According to PBEsol, La3Mg2Ga in P-3m1 (at the lattice parameters of La3In2Ga) has a mean nearest-neighbour (NN) spacing of 3.284 Å and a mean bond length between the Mg site and its 14 nearest neighbours of 3.539 Å.
According to PBEsol, orthorhombic platinum monogermanide has a volume per atom of 16.2 A^3/atom. Measurements on it find a volume of 16.08 Å³/atom (diffraction).
According to vdW-DF-cx, YInO3 (yttrium indium oxide) in Pna21 (remark: doubtful: it includes the strain energy of another functional's geometry) has a formation energy per atom of -2.74 eV/atom.
According to r2SCAN, CaSb2HfO6 in R3 (remark: doubtful) has a compression modulus of 67 GPa.
According to LDA, TaNbCo2Si2 in P-4m2 ((001)-plane biaxial strain: -0.75%) has a theoretical electronic band gap of 0.93 eV.
According to PBEsol, ScZrTe in P4/nmm has an average DOS within approximately ±0.2 eV of the Fermi level of 0.670 states/eV per atom, an elastic tensor component C11 of 105.7 GPa, an elastic tensor component C12 of 111.5 GPa, an elastic tensor component C13 of 63.59 GPa, an elastic tensor component C33 of 168.5 GPa and an elastic tensor component C44 of 30.94 GPa.
At the PET-OMAD-S+D3(BJ) (machine-learned potential) level, KLuTe2 in R-3m shows a formation energy per atom of -1.16 eV/atom.
At the optB86b-vdW level, Li2BaAsP in I4mm (remark: doubtful: the gap is so narrow that the bands may be inverted) shows an electron effective mass m* of 0.39 m_e.
At the PBEsol level, MgHgS2 in Cm shows a compression modulus of 56 GPa.
According to GFN1-xTB (tight binding), Ti6SeO5 in P-62m ((10-10) plane strained biaxially by +2%, remaining dimensions unchanged) (remark: without LO-TO splitting) has a highest Γ-point phonon frequency of 344 1/cm.
At the mTASK level, LiCaTeI in R3m (remark: doubtful) shows an orientationally averaged effective hole mass (harmonic average) of 2.324 m_e.
According to HSE06, Au2Al2SSe3 in C2 has a theoretical electronic band gap of 2.49 eV.
At the PBEsol level, GeSi6C in P3m1 ((0001)-plane biaxial strain: +1.5%) shows a lowest q = 0 optical phonon frequency ν_opt (minus sign if imaginary) of 62.20 1/cm.
At the DD-r2SCANH level, CdMg4O5 in I-4m2 shows a theoretical electronic band gap of 4.88 eV.
At the PET-OMat-S (machine-learned potential) level, CuPt-ordered GaAlAs2 in R3m shows a mean phonon thermal conductivity κ_ph at a temperature of 300 K of 33.93 W/(m·K), a phonon thermal conductivity perpendicular to the c-axis at 300 K of 35.81 W/(m·K), a c-axis component of the lattice thermal conductivity tensor at 300 K of 30.17 W/(m·K) and an isotropic average of the lattice thermal conductivity tensor at 300 K in the absence of isotopic disorder of 34.43 W/(m·K). When Al0.5Ga0.5As (alloy, F-43m) is measured, the thermal conductivity is 11 W/(m K) (alloy).
At the r2SCAN+D3(BJ) level, Al3BP3Sb in Pmm2 shows a volume per atom of 19.8 A^3/atom.
At the HSE06 level, Mg5TeSe4 in Immm shows a theoretical min. direct gap of 1.673 eV.
At the rVV10 level, AlGaSnI6 in R3 (under uniaxial strain of +1% in the [1-100] direction, other dimensions fixed) shows a lowest q = 0 optical phonon frequency ν_opt (minus sign if imaginary) of 25.89 1/cm.
At the rev-vdW-DF2 level, TaNbTiSnS8 in P-1 shows a volume per atom of 20.9 A^3/atom.
At the r2SCAN level, BaCd2AgZn in Fmm2 shows an average DOS within approximately ±0.4 eV of the Fermi level of 0.592 states/eV per atom.
At the PET-OMat-S (machine-learned potential) level, LaMn2Si2 in I4/mmm shows a volume per atom of 17.1 A^3/atom. Experimentally, LaMn2Si2 (I4/mmm) has a volume of 18.03 Å³/atom (diffraction).
According to PBEsol, Sr2Ir2SnSi in P4mm has an average DOS within approximately ±0.4 eV of the Fermi level of 0.522 states/eV per atom and a highest Γ-point phonon frequency of the simulation cell of 356.6 1/cm.
According to r2SCAN, AgAuIn2Te4 in Fmm2 has a mean Ag–neighbor distance (3 nearest neighbors) of 2.700 Å.
At the PBEsol level, Pb2CaAsBr2Cl in P4/mmm shows a volume per atom of 30.6 A^3/atom.
According to r2SCAN, Rh2CdMg3 in Cmmm has a lowest q = 0 optical phonon frequency ν_opt (minus sign if imaginary) of 61.80 1/cm.
At the PBEsol level, V5Al in Cmmm (at the lattice parameters of Nb5Al) shows an average DOS within approximately ±0.2 eV of the Fermi level of 1.384 states/eV per atom.
At the HSE06 level, scheelite-type ScVO4 in I41/a shows a theoretical min. direct gap of 3.979 eV. In experiments on ScVO4 (I41/amd), the optical gap is 3.49 eV (77 K, lowest band of the luminescence excitation spectrum).
According to HSE06, K2CdGeCl6 in R3 has a lowest q = 0 optical phonon frequency ν_opt (minus sign if imaginary) of 26.25 1/cm.
At the HSE06 level, Ba4SrN2S2 in C2/m shows a theoretical electronic band gap of 1.48 eV.
According to SCAN, TiMoCAs in P-6m2 has a theoretical electronic band gap of 0.00 eV.
At the r2SCAN level, MgHg2ZnTe4 in R3m (remark: without LO-TO splitting) shows a highest Γ-point phonon frequency of 262 1/cm.
At the HSE12s level, GeC (germanium carbide) in R-3m ((0001) plane strained biaxially by -1.5%, remaining dimensions unchanged) shows a theoretical electronic band gap of 0.92 eV.